B2CSe [R3m], 2D sheet, thickness of 3 layers by LDA (remark: doubtful) → valence band maximum below the vacuum level 4.06 eV
NbMoN2 [P-6m2] by PET-OMAD-S (machine-learned potential) (remark: without LO-TO splitting) → highest phonon wavenumber at q = 0 (without LO–TO splitting) 617 cm^-1
YTaO4 [C2/m] by SevenNet-0 (machine-learned potential) → ΔEf -3.24 eV per atom; vs observed: YTaO4 (M' monoclinic, P2/c): formation enthalpy -2067 kJ/mol, or -3.571 eV/atom (powder, 298 K, oxide melt solution calorimetry with literature oxide enthalpies)
SrBe3O4 [P-62c], point defect K_Sr, site fraction 1/6 by PET-OMat-S+D3(BJ) (machine-learned potential) → substitutional energy 3.45 eV
(100)-oriented FeB-type HfSi surface [Pnma], film thickness 13.7 Å by r²SCAN → mean density of states in a window of roughly ±0.2 eV centred on EF 0.436 states/eV per atom
In3Ga3S2Se4 [Cm] by PBE+D3(BJ) → direction-averaged hole mass mh (harmonic mean) 0.194 m_0
(111)-oriented vacancy-ordered double perovskite Rb2SnBr6 surface [Fm-3m], film thickness 6.1 Å by r²SCAN → valence band maximum below the vacuum level 6.69 eV
ZrMoS4 [P-6m2], point defect As_S (next to 3 Zr), site fraction 1/16 by PBE+D3(BJ) → substitutional energy 2.47 eV
YOH [P4/nmm] by PBE0@PBE → computed energy gap 3.92 eV; vs observed: YOH (fcc): optical gap 3.6 eV (film, direct allowed transitions, approximate value)
(100)-oriented In3P2As surface [Imm2], film thickness 8.4 Å by r2SCAN+D4 → electron affinity (EA) 3.89 eV
In3As2Sb [P3m1], (11-20) surface, 6.6 Å film by HSE → electron affinity (EA) 4.33 eV
Pt3Ga7 [Im-3m], Si substituting for Ga (4-fold site), 1 in 28 by r2SCAN+SOC → mean density of states in a window of roughly ±0.4 eV centred on EF 0.228 states/eV per atom
Co3NiGeSi3 [Amm2] by AM05 (remark: doubtful: it includes the strain energy of another functional's geometry) → mixing energy relative to Ni4GeSi3 and Co4GeSi3 in the Amm2 structure -13.57 meV atom⁻¹
ordered Mg0.5Cd0.25Zn0.25O [P4/mmm], point defect Cl_O (next to 2 Cd and 4 Mg), site fraction 1/16 by r²SCAN → a-axis length 4.450 Å, cell length c 4.550 Å, mean dopant-site bond length (CN = 6) 2.445 Å, atomic volume change ΔΩ/Ω0 5.992 %
(010)-oriented BiSb surface [P2_1/m], film thickness 6.7 Å by rVV10 → valence band maximum below the vacuum level 4.67 eV
Fe3Pt, (111) film, about 9 Å thick, with Mn for the outermost Fe by GGA-PBE → net magnetization 2.52 Bohr magnetons per atom